## CsRbSn2P2 (space group Pmc21), (011) surface
r²SCAN results
remark: perhaps lowered by a distortion
surface energy per unit area: 0.26 J m⁻²

## Ra5PS3 (space group P2/m), orbitals: P Ra S
r²SCAN+rVV10 results
vacuum potential step across an isolated monolayer: 0.00 eV
net magnetic moment per unit area of a freestanding monolayer: 0 μB per nm²

## Y2GaSbSe (space group R-3m)
r²SCAN results
V/N: 28.1 Å³ per atom

## RbAl6Si2F27 (space group P-6m2)
r²SCAN results
shear modulus G: 23 GPa
modulus of elasticity: 58 GPa

## SrLa2Al3O9 (space group P-3m1)
r²SCAN results
V/N: 10.9 Å³ per atom

## Pd5Pb (space group P6/mmm), (11-20) surface
r²SCAN results
remark: perhaps lowered by a distortion
surface energy per unit area: 0.84 J m⁻²

## PbNi2O3 (space group P4/nmm)
r²SCAN+U results
magnetic moment: 0.00 μB/atom

## Ni2Sn(0001) surface (space group P6_3/mmc), nonmagnetic calculation
r²SCAN results
remark: perhaps lowered by a distortion
surface energy per unit area: 1.14 J m⁻²

## Y4GaSe8 (space group F-43m)
r²SCAN+rVV10 results
weighted surface energy of the Wulff shape: 0.45 J m⁻²
Wulff shape flatness: 1
elongation of the crystal's equilibrium form: 1
Wadell sphericity of the Wulff polyhedron: 0.96
formation energy at a particle size of 5 nm: -1.561 eV atom⁻¹

## MoO2 (molybdenum dioxide) (space group I4/m)
r²SCAN results
formation energy: -2.01 eV atom⁻¹
experiment: MoO2 (P21/c): formation enthalpy = -139.5 kcal/mol, or -2.016 eV/atom (298 K)

## Zn8In3Ga5O20 (space group R3m)
r²SCAN results
magnetic moment: 0.00 μB/atom

## Zr3N4 (zirconium(IV) nitride) (space group P2_1/m)
GGA-PBEsol results
V/N: 12.4 Å³ per atom
experiment: Zr3N4 (I-43d): volume = 10.94 Å³/atom (diffraction)